perovskite GeO₃Zn (100) in Pnma, film thickness 10.1 Å by HSE12s => calculated electronic band gap 3.75 eV
Se₃Sn₂Sr, (010) surface slab, ~11 Å thick, indexed on the ordered crystal's axes, outermost Se replaced by S by r2SCAN meta-GGA (remark: doubtful: this method may have relaxed the cell to another structure than the given one) => calculated electronic band gap 1.31 eV
Co₈CuNiPd in Cm by HSE06 hybrid DFT (remark: doubtful: it relaxed to a cell whose proportions differ from the given one's by over 8%) => calculated electronic band gap 0.00 eV
BSe in R-3m, two-dimensional crystal, 4-layer-thick film by HSE12 => calculated electronic band gap 3.18 eV
CrNiP in Pnma by HSE12s (remark: not the ground state) => calculated electronic band gap 0.00 eV
S₂Sb₂Se, two-dimensional crystal by HSE06@PBE => calculated electronic band gap 1.41 eV
Cu₅RuTi₆ (010) in Cmm2, film thickness 6.5 Å by HSE06 hybrid DFT => calculated electronic band gap 0.00 eV
S₂Se₄Zr₃ in C2/m, two-dimensional crystal, 2-layer-thick film by HSE06+D3(BJ) => calculated electronic band gap 1.24 eV
SrIr2Si2, (100) film, about 8 Å thick (on the ordered crystal's own axes), with Ru for the outermost Ir by HSE06 hybrid DFT => calculated electronic band gap 0.00 eV
CoFe₄Pt₃ (100) in I4/mmm, film thickness 5.6 Å by HSE06 hybrid DFT => calculated electronic band gap 0.00 eV
Ag₂Au₄Cd₂Sn in C2/m by HSE06 hybrid DFT => calculated electronic band gap 0.00 eV
YInSe3 in R3c, (11-20) surface, 10.6 Å film by HSE06 hybrid DFT => calculated electronic band gap 1.98 eV
FeZn₂ (001) in Cmcm, film thickness 8.4 Å by HISS => calculated electronic band gap 0.00 eV
Hg2ZnSeTe2 in Cm by HSE03 => calculated electronic band gap 0.29 eV
Ge₄Hf₃Ni₂ in C2/m by HSE06 hybrid DFT => calculated electronic band gap 0.00 eV
rock-salt AsSc (001), film thickness 8.1 Å by GGA-PBEsol => calculated electronic band gap 0.00 eV; vs experiment: bulk AsSc (Fm-3m): band gap = 0 eV (metallic, no gap)
Cs2ThH2S4 in P-1, (110) surface, 13.1 Å film by HSE06 hybrid DFT => calculated electronic band gap 3.61 eV
MgGaAlS3Se in P1 by HSE06 hybrid DFT => calculated electronic band gap 3.83 eV
Ir₂SnSr₂ in C2/c by r2SCAN+SOC => calculated electronic band gap 0.00 eV
BaO₆V₂ (010) in P2₁/c, film thickness 10.6 Å by optPBE-vdW => calculated electronic band gap 2.07 eV
Cd5HgO6 in C2/m by r2SCAN+D3(BJ) => calculated electronic band gap 0.00 eV
PbTe, (11-20) surface slab, roughly 11 angstroms thick by HSE06 hybrid DFT => calculated electronic band gap 0.17 eV
W2Si in Fddd, (010) surface, 8.4 Å film by HSE06 hybrid DFT => calculated electronic band gap 0.00 eV
AlIn₄Mg₅ (110) in P4/mmm, film thickness 6.8 Å by HSE06 hybrid DFT => calculated electronic band gap 0.00 eV